crystal; space group; case; method; result; lab value
Na; Im-3m; under biaxial strain of -1.5% in the (111) plane; r2SCAN+D3(BJ)-ATM; "density of electronic states g(E) within roughly 0.2 eV on either side of the Fermi level 0.430 states/eV per atom; average band velocity magnitude at E_F 11.32 10⁵ m/s; intraband plasma frequency ω_p (isotropic average) 6.260 eV; intraband plasma frequency ω_p (E ∥ ab) 6.264 eV; ħω_p,c 6.250 eV; mean ρ_0 × λ over crystal directions 13.79 10⁻¹⁶ Ω m²"; "unstrained Na (Im-3m): plasma energy = 5.7 eV (by fitting optical data), plasma energy = 5.7 eV (Drude fit to optical data); unstrained Na (bcc, Im-3m): plasma energy = 5.71 eV (optical)"
Zn2CuAl; Cmmm; -; GGA-PBEsol; "density of electronic states g(E) within roughly 0.2 eV on either side of the Fermi level 0.288 states/eV per atom; average band velocity magnitude at E_F 10.30 10⁵ m/s; modulus of rigidity (Hill average) 29.57 GPa; Young's modulus (Voigt–Reuss–Hill average) 80.89 GPa; intraband plasma frequency ω_p (isotropic average) 8.693 eV; mean ρ_0 × λ over crystal directions 7.732 10⁻¹⁶ Ω m²"; -
Ti3Pt2Al; P4/mmm; -; r2SCAN+SOC; density of electronic states g(E) within roughly 0.2 eV on either side of the Fermi level 1.014 states/eV per atom; -
ScNbMn2; P4/mmm; -; rev-vdW-DF2; "density of electronic states g(E) within roughly 0.2 eV on either side of the Fermi level 1.120 states/eV per atom; average band velocity magnitude at E_F 2.936 10⁵ m/s; spin polarization near E_F -63.38 %; max. atomic spin moment m_s 0.863 μ_B"; -
Bi3Sb2Se; P-3m1; -; r²SCAN; density of electronic states g(E) within roughly 0.2 eV on either side of the Fermi level 0.611 states/eV per atom; -
Zn3RhGa2; Immm; -; HSE; density of electronic states g(E) within roughly 0.2 eV on either side of the Fermi level 0.293 states/eV per atom; -
MgIr4Zn2Ga; P4/mmm; -; GGA-PBEsol; "density of electronic states g(E) within roughly 0.2 eV on either side of the Fermi level 0.591 states/eV per atom; modulus of rigidity (Hill average) 97.74 GPa; Young's modulus (Voigt–Reuss–Hill average) 254.7 GPa; elastic tensor component C11 369.2 GPa; elastic tensor component C12 111.5 GPa; elastic tensor component C13 171.6 GPa"; -
Ta3MoSnP3; Amm2; -; r2SCAN-L; density of electronic states g(E) within roughly 0.2 eV on either side of the Fermi level 0.434 states/eV per atom; -